Simulation summary

crystal  space group  case  functional  remark  result  observed
Nb2LuLaO8  I-4, No. 82  -  DFT-r2SCAN  doubtful: the cell and its end members may not have kept one structure  ΔE_mix vs. I41/a LaNbO4 and I41/a LuNbO4 24.22 meV per atom  -
GaCdSbS  R3m, No. 160  -2.4% biaxial strain in the (11-20) plane, other dimensions held  HSE03  -  calculated minimum direct band gap 0.773 eV  -
AlCoIrTi  F-43m, No. 216  at 12 GPa  WC  -  total magnetic moment per atom 0.24 μB per atom  -
ZnMg3Hg2S4Se2  Pm, No. 6  -  MACE-MPA-0+D3(BJ) (machine-learned potential)  -  average volume per atom 24.1 Å^3/atom  -
Pb6ZnTe7  I4/mmm  -  DFT-HSE06  -  calculated energy gap 0.91 eV  -
Zn3GeN  Pm-3m, No. 221  -  DFT-PBEsol  -  average DOS within approximately ±0.2 eV of the Fermi level 0.426 states/eV per atom  -
GaIn3TeSeS2  Pm, No. 6  -  DFT-r2SCAN  -  mean separation ⟨d⟩ between sulfur and its 3 closest neighbors 2.468 Å; mean separation ⟨d⟩ between selenium and its 3 closest neighbors 2.686 Å  -
Zn3Mg2S4Te  R3m, No. 160  -  DFT-r2SCAN  -  electron effective mass m* 0.21 m_e  -
SrSF  C2/m, No. 12  -  HSEsol+SOC  without LO-TO splitting  top zone-centre optical mode 534 cm^-1  -
AuV2Ti  F-43m, No. 216  on the lattice of TiV2Ir  DFT-PBEsol  -  room-temperature resistivity 38.0 μΩ-cm  -
Nb3B4  Immm  -1.6% biaxial strain in the (100) plane  DFT-r2SCAN  -  unit-cell parameter a 3.171 Å; unit-cell edge length b 3.250 Å; lattice parameter c 13.87 Å; crystallographic density D_x 7.482 g/cc; ⟨d_NN⟩ 2.052 Å; min. Nb–1NN distance 2.338 Å  Nb3B4 (Immm): a = 3.137, b = 3.305, c = 14.82 Å (diffraction, on the paper's own axes); unstrained Nb3B4 (Immm): density = 7.3 g/cm³
CoFe2Mn  I4/mmm, No. 139  -  MACE-MPA-0 (machine-learned potential)  -  B_0 107 GPa  -
MgZnO2  R-3m  -  mBEEF  -  average volume per atom 9.6 Å^3/atom  -
SrSiF6  Fm-3m  -  DFT-PBEsol  -  B_0 59 GPa  -
Cd3Hg2S4Se  R3m, No. 160  -  DFT-HSE06  doubtful: it includes the strain energy of another functional's geometry  ΔH_f -0.54 eV per atom  -
Al3Co2Ir  Cmmm, No. 65  -  r2SCAN+rVV10  -  average volume per atom 12.0 Å^3/atom  -
α-Ti3C2Si  -  -  HSE03  -  calculated energy gap 0.00 eV  band gap = 0 eV (a metal, no gap)
Mg2PtAg  Fm-3m  -  r2SCAN+rVV10  -  average DOS within approximately ±0.2 eV of the Fermi level 0.295 states/eV per atom; mean Fermi speed 11.13 10⁵ m/s; orientationally averaged unscreened plasma frequency 7.812 eV; ρ_0λ averaged over transport directions 9.293 10⁻¹⁶ Ω m²  -
In2K3I5  C2/m, No. 12  -  PET-MAD-S 1.6 (machine-learned potential)  -  frequency of the lowest Γ-point optical mode (negative values denote imaginary frequencies) 27.13 cm^-1  -
AuAg3Ca4P4  Imm2, No. 44  -  DFT-r2SCAN  doubtful: the gap is so narrow that the bands may be crossed or inverted  calculated energy gap 0.10 eV  -
HgSb2Se2Cl2  C2/m, No. 12  +1.6% biaxial strain in the (001) plane  DFT-r2SCAN  -  average volume per atom 30.0 Å^3/atom  -
InFrTe2  P63/mmc, No. 194  -  PET-MAD-S 1.6 (machine-learned potential)  -  frequency of the lowest Γ-point optical mode (negative values denote imaginary frequencies) 24.02 cm^-1  -
Cu4ScY3Si4  C2/m, No. 12  -  BEEF-vdW  -  ΔH_f -0.64 eV per atom  -
InGeS3  P-31m  -  mTASK  -  calculated minimum direct band gap 2.429 eV  -